First-principles data

Task: estimate the r²SCAN result for MnCr₄AgSe₈ (F4̄3m) (-2.4% biaxial strain in the (001) plane, other dimensions held).
Answer: net magnetic moment μ 1.14 μB per atom

Q: What does GGA-PBEsol give for CrCdTlBr₆ (P312) (on the lattice of TlCdCrCl6)?
A: The net magnetic moment μ is 0.33 μB per atom.

Q: What does DFT-LDA give for FeMnGe (Pmmn) (at 4 GPa)?
A: The net magnetic moment μ is 1.55 μB per atom.

Q: What does BEEF-vdW give for InPu₂Ge (P4/mmm) (remark: not the ground state)?
A: The net magnetic moment μ is 0.00 μB per atom.

Q: What does r²SCAN give for K₂Sb₂Fe₂O₇ (P3̄m1)?
A: The net magnetic moment μ is 0.00 μB per atom.

Q: What does rSCAN give for BaFeTeO6 (P312)?
A: The net magnetic moment μ is 0.22 μB per atom.

Task: estimate the HSE result for RuLa₂LiO₆ (C2/m) (-2.4% biaxial strain in the (001) plane).
Answer: net magnetic moment μ 0.30 μB per atom

Q: What does r²SCAN give for FeCuS₂ (I4̄) (+1.5% uniaxial strain along [001])?
A: The net magnetic moment μ is 0.00 μB per atom.

Q: What does HSE give for In₂CrSe₂S₂ (Imma) (spins alternating (110) planes)?
A: The net magnetic moment μ is 0.00 μB per atom.

Task: estimate the OFR2 result for LaY2Co2B2C3 (I4/mmm).
Answer: net magnetic moment μ 0.10 μB per atom

Q: What does WC give for SnU (R3̄m)?
A: The net magnetic moment μ is 0.99 μB per atom.

Q: What does r²SCAN give for Fe₈V (I4/mmm) (+1.5% biaxial strain in the (001) plane) (remark: doubtful)?
A: The net magnetic moment μ is 1.93 μB per atom.

Q: What does HSE give for Ni₂Cu₄Ti₂B (I4/mmm) (on the lattice of Ti2Rh4Ni2B)?
A: The net magnetic moment μ is 0.46 μB per atom.

Task: estimate the DFT-LDA result for Al₂CoFe₄ (R3̄m) (at 4 GPa).
Answer: net magnetic moment μ 0.96 μB per atom

Q: What does OFR2 give for Co2PdCu2 (C2/m) (spins up-up-down)?
A: The net magnetic moment μ is 0.30 μB per atom.

Q: What does BLYP give for Ag₄V (C2/m)?
A: The net magnetic moment μ is 0.00 μB per atom.

Q: What does GGA-PBEsol give for AlMn₂B₂ MAB phase (spins 120° spiral)?
A: The net magnetic moment μ is 0.00 μB per atom.

Q: What does HISS give for PtAl₂Fe₉ (P3̄m1)?
A: The net magnetic moment μ is 2.22 μB per atom.

Task: estimate the HISS result for PtCo4Ni3 (Pmm2) (-2% biaxial strain in the (010) plane) (remark: doubtful: the cells may be in different spin or electronic states, so their differences needn't come from the stated change).
Answer: net magnetic moment μ 1.32 μB per atom

Q: What does r2SCAN-L give for Fe2TlSe2 (I4/mmm)?
A: The net magnetic moment μ is 1.14 μB per atom.

Task: estimate the rSCAN result for IrBaGeO₆ (P312) (+1% biaxial strain in the (0001) plane).
Answer: net magnetic moment μ 0.00 μB per atom

Task: estimate the PBEsol+SOC result for L10 PtCo (+0.5% uniaxial strain along [001]).
Answer: net magnetic moment μ 1.06 μB per atom
In the lab, unstrained PtCo (P4/mmm) shows a net moment of 1.2 μB/atom.

Task: estimate the GGA-PBEsol result for Al₂Mn₆ScGe₄ (P6̄m2) (spins alternating (0001) planes).
Answer: net magnetic moment μ 0.00 μB per atom

Q: What does PBEsol+SOC give for V₂CoSi₂ (P4/mbm)?
A: The net magnetic moment μ is 0.24 μB per atom.

Q: What does GGA-PBEsol give for Fe4Co2PtNi3 (Amm2)?
A: The net magnetic moment μ is 1.57 μB per atom.

Q: What does PBEsol+SOC give for GaPdRhNi (F4̄3m)?
A: The net magnetic moment μ is 0.20 μB per atom.

Task: estimate the GAM result for IrRbCsCl₄Br₂ (I4̄m2).
Answer: net magnetic moment μ 0.11 μB per atom

Task: estimate the TASK result for Pb3ZrTiRuO9 (Amm2) (+2.4% biaxial strain in the (100) plane).
Answer: net magnetic moment μ 0.13 μB per atom

Q: What does TASK give for Al₄FeMn₃ (P4/mmm)?
A: The net magnetic moment μ is 1.46 μB per atom.

Task: estimate the DFT-LDA result for CoRu₆ (R3̄m) (at 1.5 GPa).
Answer: net magnetic moment μ 0.00 μB per atom

Task: estimate the r²SCAN result for Al₂Rh₄MnCr (P4/mmm).
Answer: net magnetic moment μ 0.90 μB per atom

Task: estimate the HSE result for Ru₂MnMg (R3̄m).
Answer: net magnetic moment μ 0.28 μB per atom